Computed values

PbB2SnO6 [R-3], neutral B vacancy, 40-atom cell, from the pure elements by optB86b-vdW (remark: doubtful: it includes the strain energy of another functional's geometry) -> defect formation enthalpy ΔHf 9.8 eV
SiGe5N8 [R-3m] by DFT-PBE -> CBM effective mass 0.32 m_e
Al2Zn3Pt3 [Pm], Sn_Al (12-fold site), 1 of 8 replaced by DFT (r2SCAN) -> electronic DOS in a window of about ±0.4 eV centered on the Fermi energy 0.280 states/eV per atom
HfSiTe [P4/nmm], V_Hf^{×}, pure-element reservoirs, 24-atom supercell by r²SCAN+D3(BJ) -> defect formation enthalpy ΔHf 4.7 eV
Ga3InO6 [R3] by DFT (LDA) (remark: doubtful: it includes the strain energy of another functional's geometry) -> mixing energy relative to Ga2O3 and In2O3 in the R-3c structure 20.97 meV per atom
InGa2N3 [Imm2] by DFT-PBE -> theoretical smallest valence-to-conduction band gap at the same k-point 0.566 eV
SbSeBr [Pnma], neutral Se-on-Br antisite, 24-atom cell by PBE+D3 (remark: doubtful: the moment doesn't fit the electron count, so bands are partly filled on this k-mesh) -> total magnetization of the cell 0.778 μB, highest spin moment of any atom 0.297 μB
Lu [P63/mmc], (11-20) surface, 8.8 Å film by DFT-PBE -> mean nearest-neighbor separation 3.339 Å, distance between the top and bottom atomic planes of the slab 6.804 Å, shortest interatomic distance 3.336 Å
Bi3Sb2AsSe3Te6, nanosheet by rVV10 (remark: doubtful: it includes the strain energy of another functional's geometry) -> E_f -0.1 eV/atom
2H-WTe2, nanosheet, layer count 2 by HSE06@PBE -> theoretical smallest valence-to-conduction band gap at the same k-point 1.466 eV
WTaN2 [Imm2], W_Ta^{×}, supercell of 32 atoms by DFT (LDA) -> electronic DOS in a window of about ±0.4 eV centered on the Fermi energy 0.392 states/eV per atom
AlTb3 (111) surface [Pm-3m], t_film = 5.5 Å by DFT-PBE -> mean nearest-neighbor separation 3.156 Å, distance between the top and bottom atomic planes of the slab 2.868 Å, shortest interatomic distance 3.156 Å
orthorhombic NiTiSi (100) surface, t_film = 12.2 Å by DFT-PBEsol -> E_vac − EF 4.8 eV
Ga2InAs3 (11-20) surface [P3m1], t_film = 8.4 Å by DFT-PBE -> EA 4.0 eV
SiGe2N4 [Imma] by DFT (LDA) -> volume 9 Å³/atom
ilmenite-type ZnSnO3 [R-3], (0001) surface, 9.5 Å film by PBE0@PBE -> EA 4.3 eV
Sc3InAlN5 [Imm2], (010) surface, 6.7 Å film by hybrid DFT (HSE06) -> VBM depth below vacuum 4.5 eV
GaIn2Sc3N6 [C2/m] by DFT-PBEsol (remark: doubtful) -> directional harmonic mean hole mass ⟨1/mh*⟩⁻¹ 0.164 m_e
Ge2SSe [P21/m], nanosheet, layer count 3 by DFT (LDA) -> VBM depth below vacuum 4.6 eV [lab value: Ge2SSe (alloy, Pnma): ionisation energy = 5.6 eV (XPS)]
Zn3CdS3O [Amm2] by PBE+U -> CBM effective mass 0.18 m_e
ZnMgO2 (11-20) surface [R3m], t_film = 6.5 Å by DFT-PBE -> theoretical smallest valence-to-conduction band gap at the same k-point 2.189 eV [lab value: ZnMgO2 (alloy, P63mc): band gap = 4.5 eV (film)]
TiTaAl4 [Amm2], neutral H interstitial, 36-atom cell by DFT-PBE -> maximum atomic displacement in the host lattice 0.076 Å
GaYN2 [P-4m2], Y_i^{×}, pure-element reservoirs, 32-atom supercell by DFT-PBEsol -> defect formation enthalpy ΔHf 0.2 eV
PdSe2 (001) surface [Pa-3], t_film = 12.5 Å by RPBE (remark: doubtful: it includes the strain energy of another functional's geometry) -> surface energy per unit area 0.0 J m-2